How well do first-principles methods describe CsU2(PO4)3 (P21/c)?

Volume: calculated: r2SCAN+U 16.98 Å³/atom | expt.: 16.63 Å³/atom (100 K, diffraction)